According to r²SCAN, Ba2CuHg (space group R3m, No. 160) has a formation energy of -0.2 eV/atom. At the linear response in r²SCAN level, YScS2 (space group P-6m2, No. 187) shows an electron-phonon coupling λ of 0.31. At the r²SCAN+rVV10 level, Li2ThCl6 (space group P312, No. 149) shows a density of 3.51 g/cm³, an energy above competing phases of 53 meV/atom and a cohesive energy of 4.27 eV/atom. At the r²SCAN level, Sc2BiAs (space group P63/mmc, No. 194) shows a formation energy of -1.2 eV/atom. According to r²SCAN, double perovskite Ba2HoSbO6 has a formation energy of -3.0 eV/atom. At the r²SCAN, from the optical spectrum level, LiInI (space group P-1) (wavelength: 633, thickness: 10) shows a plasma energy of the free electrons of 4.97 eV. At the the Bethe-Salpeter equation (on r²SCAN's bands) level, Sn2OF2 (space group C2/m) shows a binding energy of the lowest singlet exciton by the Bethe-Salpeter equation of 0.381 eV, a height of the first bright exciton above the lowest singlet of 2 meV, a separation of the lowest singlet from the first that isn't dark of 2 meV, a total oscillator strength of the first bright exciton of 2.62 per nm³ and a best-polarised oscillator strength of the first bright exciton of 7.8 per nm³. According to PBEsol, CaAl2S4 (space group I-4, No. 82) (compare: structure) has a volume in PBEsol of 22.01 Å³ per atom and a formation energy in PBEsol of -1.380 eV per atom. At the r²SCAN level, CsCl-type ScAu shows a volume of 19 Å³/atom. When it is measured, the volume is 19.14 Å³/atom (diffraction). At the r²SCAN level, Li2ZnSiS4 (space group Pmn21, No. 31) shows a magnetic moment of 0.0 μB/atom. According to r²SCAN, of the electrons alone, at long wavelengths, t-BaSnF4 has a birefringence of 0.109 and a refractive index of 1.760. At the r²SCAN level, Sr2BeN2 (space group I4/mmm, No. 139) (temperature: 300, doping: 20) shows a complexity factor with 10²⁰ electrons per cm³ at 300 K of 0.9, a ratio of the best axis's peak power factor with electrons at 300 K to the worst axis's at that doping of 1.9, a complexity factor with 10²⁰ holes per cm³ at 300 K of 2.8 and a ratio of the best axis's peak power factor with holes at 300 K to the worst axis's at that doping of 237.5. According to G0W0 from r²SCAN, before the exciton, Ca4F7 (space group Immm, No. 71) has a computed band gap by G0W0, before the exciton of 2.76 eV. According to HSE06+D3, NaScCl4 (space group P2/c, No. 13) has a volume of 24 Å³/atom. When NaScCl4 (Pbcn) is measured, the volume is 25.52 Å³/atom (diffraction). At the r²SCAN+rVV10 level, Zn3PICl2 (space group Pm) shows a magnetic moment of 0.0 μB/atom. At the r²SCAN level, Rb2PtI4 (space group P4/mmm, No. 123) shows an electronic permittivity of 3.31.